{"compound": "NaMgLaWO6", "space_group": "C2/m", "system": "Pb substituting for Na, 1 in 4", "method": "HSE06", "calculated widest gap near the Fermi level [eV]": 3.740, "calculated gap between filled and empty levels [eV]": 0.000, "net spin moment of the cell [μB]": 1, "largest spin moment on one atom [μB]": 0.213}
{"compound": "Al3P2As", "space_group": "P-4m2, no. 115", "method": "HSE06", "calculated widest gap near the Fermi level [eV]": 2.104, "calculated gap between filled and empty levels [eV]": 2.104}
{"compound": "orthorhombic LaTaO4", "method": "r2SCAN0", "calculated widest gap near the Fermi level [eV]": 6.078, "calculated gap between filled and empty levels [eV]": 6.078}
{"compound": "KSb2Se4", "space_group": "P-1, no. 2", "method": "TASK", "calculated widest gap near the Fermi level [eV]": 1.525, "calculated gap between filled and empty levels [eV]": 1.525}
{"compound": "KBPO4F", "space_group": "Cc, no. 9", "system": "Al(B), site fraction 1/6", "method": "PBEsol", "remark": "doubtful: the cell isn't fully relaxed", "calculated widest gap near the Fermi level [eV]": 5.896, "calculated gap between filled and empty levels [eV]": 5.896}
{"compound": "Al3PAsSb", "space_group": "P1, no. 1", "system": "Ge(Al) (site 6 of 6), site fraction 1/24", "method": "HSE06+SOC", "remark": "doubtful: the cells may be in different spin or electronic states, so their differences needn't come from the stated change", "calculated widest gap near the Fermi level [eV]": 0.965}
{"compound": "CsSiTe3", "space_group": "Cc", "system": "P substituting for Si (site 1 of 2), 1 in 8", "method": "HSE06", "calculated widest gap near the Fermi level [eV]": 0.544, "calculated gap between filled and empty levels [eV]": 0.000}
{"compound": "AsP", "system": "free-standing 2D crystal", "method": "PBEsol", "calculated widest gap near the Fermi level [eV]": 1.622, "calculated gap between filled and empty levels [eV]": 1.622}
{"compound": "Ga3Al3P5As", "space_group": "P2", "method": "LDA", "calculated widest gap near the Fermi level [eV]": 1.423, "calculated gap between filled and empty levels [eV]": 1.423}
{"compound": "Cd5ZnSe3Te3", "space_group": "P3m1, no. 156", "system": "V(Te)^0 (site 1 of 3), 36 atoms per supercell", "method": "Hartree-Fock", "calculated widest gap near the Fermi level [eV]": 6.646, "calculated gap between filled and empty levels [eV]": 6.646}
{"compound": "SrCu2SiS4", "space_group": "I-42m, no. 121", "system": "Sb(Si), site fraction 1/4", "method": "PBEsol", "calculated widest gap near the Fermi level [eV]": 0.717, "calculated gap between filled and empty levels [eV]": 0.000, "expt.": "undoped SrCu2SiS4 (trigonal): band gap 3.4 eV"}
{"compound": "NaMnO4", "space_group": "P2_1/c, no. 14", "system": "Fe(Mn), site fraction 1/4", "method": "r2SCAN+rVV10", "remark": "doubtful", "calculated widest gap near the Fermi level [eV]": 0.853}
{"compound": "CdZn4O5", "space_group": "I-4", "method": "PBEsol", "calculated widest gap near the Fermi level [eV]": 0.284, "calculated gap between filled and empty levels [eV]": 0.284}
{"compound": "K2PtTe2", "space_group": "C2/m, no. 12", "system": "P(Te), site fraction 1/14", "method": "HSE06", "calculated widest gap near the Fermi level [eV]": 1.109, "calculated gap between filled and empty levels [eV]": 1.109, "net spin moment of the cell [μB]": 1, "largest spin moment on one atom [μB]": 0.251}
{"compound": "BaZrO3", "space_group": "I4/mcm, no. 140", "method": "HSE06", "remark": "doubtful", "calculated widest gap near the Fermi level [eV]": 4.712, "calculated gap between filled and empty levels [eV]": 4.712, "expt.": "BaZrO3 (cubic perovskite, Pm-3m): band gap 5.3 eV"}
{"compound": "Zn2NBr", "space_group": "Pna2_1, no. 33", "system": "C(N), site fraction 1/8", "method": "r2SCAN+D4", "calculated widest gap near the Fermi level [eV]": 1.176, "calculated gap between filled and empty levels [eV]": 1.176, "expt.": "undoped Zn2NBr (Pna21): band gap 3.28 eV"}
{"compound": "VTe2H", "space_group": "R3m, no. 160", "method": "r2SCAN+D3(BJ)", "calculated widest gap near the Fermi level [eV]": 0.849, "calculated gap between filled and empty levels [eV]": 0.849}
{"compound": "ordered Hg0.4Zn0.6Se", "space_group": "Cm, no. 8", "system": "Se(Hg)^0 (site 2 of 2), 30 atoms per supercell", "method": "HSE06", "calculated widest gap near the Fermi level [eV]": 1.282, "calculated gap between filled and empty levels [eV]": 1.282}
{"compound": "YHBrI", "space_group": "P-6m2, no. 187", "system": "Hf(Y) (site 2 of 2), site fraction 1/8", "method": "LDA", "calculated widest gap near the Fermi level [eV]": 2.797, "calculated gap between filled and empty levels [eV]": 0.000}
{"compound": "CsSrCl3", "space_group": "P4/mbm, no. 127", "method": "HSE06", "calculated widest gap near the Fermi level [eV]": 6.475, "calculated gap between filled and empty levels [eV]": 6.475}
{"compound": "mcbirneyite (Cu3V2O8)", "system": "Ru(Cu) (5-fold site), site fraction 1/6", "method": "HSE06", "remark": "doubtful", "calculated widest gap near the Fermi level [eV]": 1.196, "expt.": "undoped Cu3V2O8 (P-1): band gap 2.18 eV (powder, diffuse reflectance)"}
{"compound": "LiTiNO", "space_group": "Pmmn, no. 59", "system": "V(Li)^0, 32 atoms per supercell", "method": "HSE06", "calculated widest gap near the Fermi level [eV]": 2.163, "calculated gap between filled and empty levels [eV]": 0.000}
{"compound": "Sb2AsS2", "space_group": "C2/m", "method": "HSE06", "calculated widest gap near the Fermi level [eV]": 0.619, "calculated gap between filled and empty levels [eV]": 0.619}
{"compound": "WMo3S3Se5", "space_group": "Pm, no. 6", "system": "Te(Se) (site 4 of 5), site fraction 1/10", "method": "rVV10", "calculated widest gap near the Fermi level [eV]": 0.725, "calculated gap between filled and empty levels [eV]": 0.725}
{"compound": "BaAgSF", "space_group": "P4/nmm, no. 129", "system": "Se(S), site fraction 1/8", "method": "DD-r2SCANH", "calculated widest gap near the Fermi level [eV]": 3.237, "calculated gap between filled and empty levels [eV]": 3.237}
{"compound": "Tl3TaS4", "space_group": "I-43m, no. 217", "system": "Pb(Tl), site fraction 1/12", "method": "rev-vdW-DF2", "calculated widest gap near the Fermi level [eV]": 2.220, "calculated gap between filled and empty levels [eV]": 0.000, "expt.": "undoped Tl3TaS4 (I-43m): band gap 2.7 eV (optical absorption edge)"}
{"compound": "Ba2Ca2PBiO", "space_group": "I4mm, no. 107", "system": "Rb(Ba) (6-fold site), site fraction 1/10", "method": "HSE06", "calculated widest gap near the Fermi level [eV]": 0.968, "calculated gap between filled and empty levels [eV]": 0.000}
{"compound": "AlF3", "space_group": "Pm-3m", "system": "Ge substituting for Al, 1 in 16", "method": "HSE06", "calculated widest gap near the Fermi level [eV]": 5.161, "calculated gap between filled and empty levels [eV]": 2.006, "net spin moment of the cell [μB]": 1, "largest spin moment on one atom [μB]": 0.350, "expt.": "undoped AlF3 (R-3c): band gap 11.0 eV (approximate value)"}
{"compound": "ScInGaN3", "space_group": "C2, no. 5", "system": "Sc(In)^0 (site 1 of 2), 36 atoms per supercell", "method": "r2SCAN", "calculated widest gap near the Fermi level [eV]": 2.349, "calculated gap between filled and empty levels [eV]": 2.349}
{"compound": "zinc-blende GaN", "system": "Se(Ga), site fraction 1/16", "method": "r2SCAN+rVV10", "calculated widest gap near the Fermi level [eV]": 0.846, "calculated gap between filled and empty levels [eV]": 0.846, "expt.": "undoped GaN (zincblende, F-43m): band gap 3.3 eV (extrapolated to 0 K)"}
{"compound": "M-YNbO4", "method": "LDA", "calculated widest gap near the Fermi level [eV]": 3.534, "calculated gap between filled and empty levels [eV]": 3.534, "expt.": "band gap 4.4 eV (transmittance)"}
{"compound": "TiSi2C3", "space_group": "Cm", "system": "neutral C interstitial, 48-atom cell", "method": "evGW0@r2SCAN", "calculated widest gap near the Fermi level [eV]": 1.756, "calculated gap between filled and empty levels [eV]": 1.756}